Simulation summary

According to DFT-PBE, Cu2AlSn [P-6m2] (remark: doubtful) has a DOS near EF (about ±0.2 eV) of 0.298 states/eV per atom.
According to MACE-MPA-0 (machine-learned potential), A15 GaV3 has a cell volume per atom of 14 A^3/atom.
According to PET-OMat-S (machine-learned potential), cubic BaO3Ti [Pm-3m] (remark: without LO-TO splitting) has a highest phonon wavenumber at q = 0 (without LO–TO splitting) of 453 cm⁻¹. Experiment gives BaO3Ti (P4mm) a highest zone-centre phonon of 515 cm⁻¹ (single crystal, Raman).
At the DFT-PBEsol level, BrCaCl [P2/m] (-1.2% equibiaxial strain in (001)) (remark: without LO-TO splitting) shows a highest phonon wavenumber at q = 0 (without LO–TO splitting) of 234 cm⁻¹.
At the DFT (LDA) level, Pt2Se6Ti [P-3m1] (+2.4% strain along the [1-100] axis, no transverse cell relaxation) shows a DOS near EF (about ±0.2 eV) of 0.269 states/eV per atom.
At the DFT-PBEsol level, AlHfN3Ti3 [P-6m2] (+1% axial strain in the [11-20] direction) shows a cell volume per atom of 12 A^3/atom.
According to HSE06@PBE, ZrGeSi2O8 [C2] (-1.5% biaxial strain in the (100) plane) has a calculated E_gap of 6.3 eV.
According to DFT-r2SCAN, Cd4SSe5Zn2 [P3m1] (biaxially strained by -1.5% in the (0001) plane, cell otherwise fixed) has an electron band mass of 0.12 m₀.
At the DFT-r2SCAN level, wurtzite AlP (+1% equibiaxial strain in (0001)) shows a cell volume per atom of 21 A^3/atom.
At the EAM (force field) level, auricupride (AuCu3) (+3% axial strain in the [001] direction) (remark: without LO-TO splitting) shows a highest phonon wavenumber at q = 0 (without LO–TO splitting) of 229 cm⁻¹.
According to DFT-r2SCAN, Mo2W [P-3m1] has a DOS near EF (about ±0.2 eV) of 0.734 states/eV per atom.
According to SevenNet-l3i5 (machine-learned potential), O4SiTi [Pnc2] has a cell volume per atom of 9 A^3/atom.
According to DFT-PBEsol, CoFe2Ni4Pt [Pmm2] (+4.5% axial strain in the [010] direction) has a DOS near EF (about ±0.2 eV) of 0.696 states/eV per atom, a spin polarisation near the Fermi level of -51.51 %, a largest atomic spin magnetic moment of 2.896 μ_B, an energy difference ΔE with respect to the unstrained lattice of 14.97 meV/atom and a stress along the uniaxial loading direction (positive for tension) of 9.783 GPa.
According to DFT (LDA), AlCu2Ir [R3m] (2.5 GPa) has a DOS near EF (about ±0.2 eV) of 0.430 states/eV per atom.
According to revPBE, PbTe2Zn [P-4m2] has a calculated minimum vertical band gap of 1.395 eV.
At the DFT-PBEsol level, a sheet of C (+4.8% uniaxial strain in its plane, at right angles to a shortest lattice vector) shows a minimum optical phonon frequency ω_min at the Γ point (imaginary modes negative) of 873.9 cm⁻¹.
According to DFT-PBE, BCRe [P63mc] has a cell volume per atom of 9 A^3/atom.
According to TPSS, CrMgO4 [I41/amd] (remark: doubtful: it includes the strain energy of another functional's geometry) has an E_f of -2.0 eV atom⁻¹. In the lab, CrMgO4 (phase not stated) shows a formation enthalpy of -321.1 kcal/mol (298 K).
At the DFT-r2SCAN level, Hf2MoN4W [C2/m] (4.5 GPa) shows a longest Hf bond length in the first coordination shell of 2.251 Å and a volume strain εV of -1.397 %.
At the DFT-PBEsol level, BRe3 [Cmcm] shows a cell length a of 2.882 Å, a cell parameter along the b axis of 9.338 Å, a cell parameter along the c axis of 7.278 Å, a density ρ of 19.31 g/cm3, an average distance from each atom to its closest neighbor of 2.223 Å and a minimum first-shell coordination distance d_min of B of 2.209 Å. In experiments on it, a = 2.89, b = 9.313, c = 7.258 Å (diffraction, on the paper's own axes) and the density is 19.36 g/cm³ (orthorhombic, theoretical density from lattice).
According to DFT-PBE, BaCaHfO6Zr [Pmmm] (with the lattice vectors of BaPbHfZrO6) (remark: doubtful) has a reciprocal of the direction-averaged inverse hole effective mass of 1.278 m₀.
At the DFT-r2SCAN level, Sc3GaO6 [R3] shows a cell volume per atom of 11 A^3/atom.
At the DFT-PBEsol level, HfSi3O8 [C2] shows an E_f of -3.0 eV atom⁻¹.
At the DFT-r2SCAN level, B4PbZn [Pmmm] shows a calculated E_gap of 0.0 eV.
According to DFT-PBEsol, AlC3SiTi5 [R3m] has a DOS near EF (about ±0.2 eV) of 0.332 states/eV per atom.
According to DFT-PBE, L21 AlCo2Fe (remark: doubtful) has a DOS near EF (about ±0.2 eV) of 0.254 states/eV per atom and a spin polarisation near the Fermi level of 71.47 %.
At the PET-MAD-S 1.6 (machine-learned potential) level, MoNb [Cmmm] shows a bulk modulus B0 of 145 GPa.
At the r2SCAN+D3(BJ) level, AsBi4IO4 [C2/m] (+0.75% axial strain in the [001] direction) shows a calculated minimum vertical band gap of 0.652 eV.
According to DFT-PBEsol, Zr2GeSiS2 [P-4m2] has a cell length a of 3.560 Å, a cell parameter along the c axis of 7.990 Å, a density ρ of 5.695 g/cm3, an average distance from each atom to its closest neighbor of 2.610 Å, a minimum first-shell coordination distance d_min of Ge of 2.517 Å and a longest Ge bond length in the first coordination shell of 2.819 Å.
At the DFT-PBE level, Ge3SiTi2 [C2221] shows an E_f of -0.4 eV atom⁻¹.
According to DFT (LDA), MoS3TeW [P3m1] has a cell volume per atom of 19 A^3/atom.
According to DFT (LDA), Ni3Cu3Sn2 [Pmm2] (+1.2% biaxial strain in the (001) plane) has a DOS near EF (about ±0.2 eV) of 0.482 states/eV per atom, an energy difference ΔE with respect to the unstrained lattice of 2.298 meV/atom and an average in-plane normal stress (+ tensile, − compressive) of 2.476 GPa.